Compound; Symmetry; System; Theory; Remark; Calculated band gap [eV]; observed
Nb-Cu-Al compound Nb2CuAl; Pmmm; biaxially strained by +1% in the (001) plane, cell otherwise fixed; DFT-r2SCAN; -; 0.0; -
Pt2GeSi; Pmc21; -0.75% biaxial strain in the (001) plane; DFT-PBE; -; 0.0; -
2H-AgCoO2; P6_3/mmc; -; DFT-PBEsol; -; 0.3; -
zinc-blende ZnS; F-43m; -; PBE0@PBE; -; 4.2; band gap = 3.6 eV (sphalerite)
hafnium tin oxide Hf3SnO8; Cmmm; -; HSE06@PBE; -; 3.8; -
CdZnSSe; Cm; (010)-plane biaxial strain: -1.5%; HSE06@PBE; -; 2.0; Cd0.5Zn0.5S0.5Se0.5 (wurtzite, P63mc): band gap = 2.43 eV (film, 300 K, optical transmission)
MgCd3Zn3O7; Cm; +0.8% uniaxial strain along [001]; DFT-PBE; -; 0.3; -
titanium tin oxide TiSnO4; Cmmm; -; DFT-PBEsol; -; 1.7; -
stannite-type Cu2MnSnS4; -; (001)-plane biaxial strain: -0.75%; DFT-PBEsol; -; 0.0; unstrained Cu2MnSnS4 (stannite, I-42m): band gap = 1.59 eV (direct)
lead titanium oxide PbTiO3; Pm-3m; at 20 gigapascals; SCAN; -; 1.9; -
WMoSe4; -; sheet, +0.75% uniaxial strain along a shortest lattice vector; DFT-HSE06; doubtful: the k-points may have missed a band edge, or a crossing of bands; 2.1; -
WMoSe3Te; P3m1; -; LDA+SOC; -; 0.5; -
GeBiSbTe4; -; sheet, under an in-plane biaxial strain of +1%; HSE06@PBE; doubtful: the k-points may have missed a band edge, or a crossing of bands; 0.6; -
hafnium niobium nitride Hf2NbN3; I4/mmm; uniaxially strained by +2.4% along [001]; DFT-PBEsol; -; 0.0; -
CuAu-ordered Ga2SbAs; P-4m2; +0.5% biaxial strain in the (001) plane; DFT-PBE; -; 0.0; unstrained GaAs0.5Sb0.5 (alloy, F-43m): band gap = 0.81 eV
Si3N4; P6_3/m; at 20 GPa, initial structure P63; DFT-HSE06; -; 6.0; Si3N4 (amorphous) at ambient pressure: band gap = 5.0 eV (approximate value)